GGA-PBE gives tetragonal Ti2AgH2 (No. 139) an enthalpy of formation of -0.29 eV atom⁻¹.
GGA-PBE predicts that hexagonal LuCuHgSe3 (No. 186) has a volume per atom of 25.3 Å3/atom.
r2SCAN meta-GGA predicts that ThPCl (P4/nmm) has an enthalpy of formation of -1.76 eV atom⁻¹.
GGA-PBEsol gives 1T-nickel ditelluride an enthalpy of formation of -0.26 eV atom⁻¹. Experimentally, it has a formation enthalpy of -0.304 eV/atom (298 K).
HSE06 with spin-orbit coupling predicts that Ta2PdS6 (C2/m) has an Eg (HSE06+SOC) of 0.21 eV, an E_inv (HSE06, negative for inverted bands) of 0.75 eV and a HSE06 topologically non-trivial gap of 0.00 eV.
r2SCAN meta-GGA predicts that ThCr2Si2-type SrCo2Si2 (I4/mmm) has a volume per atom of 16.5 Å3/atom.
r2SCAN+rVV10 gives KAg2Cl3 (Immm) a volume per atom of 24.4 Å3/atom.
r2SCAN meta-GGA predicts that rhombohedral Li2Zr2P3 (No. 166) has a total magnetic moment per atom of 0.00 μB/atom.
HSE06 hybrid DFT gives cubic CuScTe2 (No. 227) a computed Eg of 0.00 eV.
r2SCAN+D4, harmonic gives AlTeBr3Cl4 (P213) a r2SCAN frequency of the lowest optical mode at Γ (negative values denote imaginary frequencies) of 16 1/cm, a highest Γ-point phonon frequency without LO-TO splitting (r2SCAN) of 543 1/cm, a lowest phonon frequency at cell-doubling wave vectors from r2SCAN (negative values denote imaginary modes) of 12 1/cm, a most negative vibrational frequency with the r2SCAN meta-GGA (0 if all frequencies are real) of 0 1/cm, a max. phonon freq. (r2SCAN) of 547 1/cm and a ⟨ωph⟩ (r2SCAN) of 157 1/cm.
r2SCAN meta-GGA gives rhombohedral lead sesquioxide (Pb2O3) (No. 148) a volume per atom of 17.8 Å3/atom. As measured, Pb2O3 (P21/c) has a volume of 15.28 Å³/atom (diffraction).
r2SCAN with independent particles and HSE06's gap, where absorption reaches 1 per μm predicts that triclinic Na4Sn4(C2O4)3F6 (No. 2) has a threshold energy hν for an absorption coefficient of 1 per micron of 3.51 eV.